DFT results

anglesite (lead(II) sulfate) [Pnma] | DFT-HSE06 | heat of formation -1.48 eV per atom; vs measured: formation enthalpy = -918.4 kJ/mol (BaSO4 type, 298 K)
KY(TeO3)2 [Pnma] | DFT-r2SCAN | heat of formation -2.06 eV per atom
tetragonal thallium indium ditelluride | RPBE | heat of formation -0.39 eV per atom
MnP-type PtGe [Pnma] | OFR2 | heat of formation -0.47 eV per atom; vs measured: formation enthalpy = -91 kJ/mol (by direct synthesis calorimetry)
SrFe2As2 (Sr-122) [I4/mmm] | BEEF-vdW | heat of formation -0.53 eV per atom
YCl3 (yttrium chloride) [C2/m] | HSE06+D3 | heat of formation -2.59 eV per atom; vs measured: formation enthalpy = -232.7 kcal/mol (CrCl3 type, 298 K)
CaV2O6 (calcium metavanadate) [C2/m] | vdW-DF-cx | heat of formation -2.69 eV per atom; vs measured: formation enthalpy = -2330 kJ/mol (298 K)
antifluorite lithium telluride | DFT-PBEsol | heat of formation -1.03 eV per atom; vs measured: formation enthalpy = -1.2287 eV/atom (298.15 K)
Ru2Ge3 [P-4c2] | HSEsol | heat of formation -0.52 eV per atom
rock salt thorium monosulfide | DFT-PBEsol | heat of formation -1.96 eV per atom; vs measured: formation enthalpy = -94.5 kcal/mol, or -2.05 eV/atom (single crystal, 298 K)
gadolinium orthoferrite perovskite | DFT-HSE06 | heat of formation -2.70 eV per atom; vs measured: formation enthalpy = -1370 kJ/mol (compiled experimental thermochemistry)
rock salt lead selenide | r²SCAN0 | heat of formation -0.69 eV per atom; vs measured: formation enthalpy = -102.9 kJ/mol (298 K)